Task: estimate the r2SCAN result for triclinic Ti₇Zr₄SbO₂₄ (P1).
Answer: G 72 GPa and Young modulus 189 GPa

Task: estimate the r2SCAN result for tetragonal Nd₁₀SiO₄₀As₉ (I4̄).
Answer: ΔE vs. competing phases 21 meV/atom and N(EF) 0.06 per eV per atom

Q: What does HSE06 give for trigonal In₂TeO₆ (P321)?
A: The theoretical bandgap energy is 3.16 eV.

Q: What does r2SCAN give for hexagonal Pt₃Ni₂Sr (P6/mmm)?
A: The E_f is -0.51 eV per atom.

Q: What does the study of a defect (r2SCAN, against HSE06's band edges, with one trapped carrier's self-interaction removed) give for the Al_Si defect in monoclinic SnBeZnSiN₄ (Pc)?
A: The ΔEf of the defect at midgap under optimal growth conditions for its formation is 0.90 eV.

Q: What does r2SCAN give for the neutral V_Bi defect in tetragonal BiAlAgY₄Ca (P4/mbm)?
A: The change in total supercell magnetisation on introducing a vacancy is 0.00 μ_B.

Q: What does HSE06 give for orthorhombic CdCa₂O₃ (Cmcm)?
A: The theoretical lowest direct bandgap is 3.59 eV and the theoretical Eg (with SOC) is 3.06 eV.

Q: What does r2SCAN give for the Nᵢ defect in orthorhombic PdY₅Ge₂ (Cmcm)?
A: The E_bind (single N interstitial) is 3.52 eV, the excess volume of the cell with one added N atom over the pristine cell is -7.4 Å^3 and the change in the cell's net magnetic moment due to a single nitrogen interstitial is 0.00 μ_B.

Task: estimate the HSEsol result for Cu16Zn8Sn8PTe7Se23Br (Cm).
Answer: volume per atom 23.9 Å³ per atom

Task: estimate the r2SCAN result for HfTi2Nb2C4As (R-3m).
Answer: volume per atom 12.3 Å³ per atom

Q: What does r2SCAN give for cubic WMn₂Si (Fm3̄m)?
A: The ρ_calc is 11.25 g/cc, the ΔE vs. competing phases is 127 meV/atom, the cohesive energy Ec is 4.91 eV per atom and the N(EF) is 0.25 per eV per atom.

Task: estimate the derived from HSE06, and from a hydrogen-like model (on r2SCAN's band mass), and from the study of a defect (r2SCAN, against HSE06's band edges) result for Ga on Ge's site in BeGeAs2 (I-42d).
Answer: formation energy of ionized Ga at the VBM 0.45 eV

Q: What does r2SCAN give for monoclinic IrCu₂O₅ (C2/c)?
A: The E_f is -0.69 eV per atom.

Q: What does r2SCAN+rVV10 give for P2O3 (P21)?
A: The volume per atom is 14.4 Å³ per atom.
When P2O3 (P21/m) is measured, the volume is 16.60 Å³/atom (diffraction).

Task: estimate the r2SCAN result for the (100) surface of BaCuGe (Pnma).
Answer: surface energy γ 0.73 J m⁻²

Task: estimate the HSE06 result for trigonal CuYTe₂ (P3̄m1).
Answer: theoretical bandgap energy 1.57 eV
Experiment gives CuYTe2 (low-temperature trigonal, P-3m1) a band gap of 0.6 eV (ceramic).